First-principles data

- ordered Mg0.5Hg0.5O(01-12) surface (R-3m, rhombohedral): r2SCAN+rVV10 ionization energy 6.08 eV
- SrAg2SiS4 (I222, orthorhombic): r2SCAN+rVV10 magnetic moment 0.00 μB per atom
- Ce2MgNi2 (P4/mbm): r2SCAN meta-GGA bulk modulus 68 GPa
- beta-NaFeO2-type ZnGeN2: r2SCANh formation energy -0.35 eV per atom
- Bi2GeO5 (Cmc21): r2SCAN meta-GGA bulk modulus 67 GPa
- KZnScS3 (Cmcm): r2SCAN meta-GGA computed band gap 2.43 eV
- Ca12V7MoO32 (P1, triclinic): r2SCAN meta-GGA (remark: the magnetic order is undecided) largest atomic moment 0.40 μB, magnetisation 0.02 T, lead of parallel spins over the best other order 0.0 meV per magnetic atom
- NaAsF6(01-12) surface (R-3, rhombohedral): band alignment in G0W0 (on r2SCAN's bands) ionisation energy by G0W0 at the most stable face 13.47 eV, electron affinity by G0W0 1.91 eV
- MoTe7S16 (R-3m, rhombohedral): HSE06+D3 magnetic moment 0.08 μB per atom
- Zr35Ti36MnAl36 (R-3m, rhombohedral): DFT (PBEsol) (remark: the magnetic order is undecided) magnetic moment 0.02 μB per atom
- CsCl-type ScCo: r2SCAN meta-GGA magnetic moment 0.00 μB per atom
- scheelite-type BaMoO4(001) surface: r2SCAN meta-GGA (remark: on (001), with the saddle 0.02 eV below the gas) barrier to splitting gaseous H2O in the try's functional 0.00 eV
- Cu9Al27BiAs17Se18 (Pmm2, orthorhombic): r2SCANh computed band gap 1.95 eV
- AgAlTe2 (I-42d, tetragonal): derived from a search for surface states (r2SCAN+rVV10) (remark: may differ on a face or cut of like energy) share of the crystal's semilocal gap that the face keeps 98 %
- CeNi2GeN (Cmcm, orthorhombic): RPBE (remark: −1.33 eV on another face) adsorption energy of H less that of CH3 by RPBE -1.06 eV
- RuSi15C16(001) surface (Cm, monoclinic): r2SCAN meta-GGA surface energy 2.41 J/m²
- BeZnGe2As4 (I-42m, tetragonal), interstitial H atom: r2SCAN, against HSE06's band edges formation energy of interstitial H⁺ at the valence-band top 1.32 eV
- Ce2Ni3Ru3B4 (P6/mmm, hexagonal): r2SCAN meta-GGA formation energy -0.46 eV per atom
- BaBe3O4 (P-62c, hexagonal): r2SCAN meta-GGA density 4.39 g/cm³, energy above competing phases 9 meV/atom, cohesive energy 6.04 eV/atom
- Bi24OsSb7S48(101) surface (P1, triclinic): r2SCAN+rVV10 surface energy 0.39 J/m²
- Ba(BF4)F (Pmn21, orthorhombic), compare: mixture: DFT-LDA volume in LDA 12.59 Å³ per atom, formation energy in LDA -3.629 eV per atom
- InAsS4(211) surface (I-4, tetragonal): r2SCAN meta-GGA surface energy 0.30 J/m²
- ternesite (Ca5Si2O8(SO4)): r2SCAN+U, at the ground state's structure estimated depth of Ce³⁺'s 5d level below the conduction band 0.80 eV
- InS (Pnnm, orthorhombic): r2SCAN meta-GGA volume 24.8 Å³ per atom; vs experiment: volume = 23.29 Å³/atom (diffraction)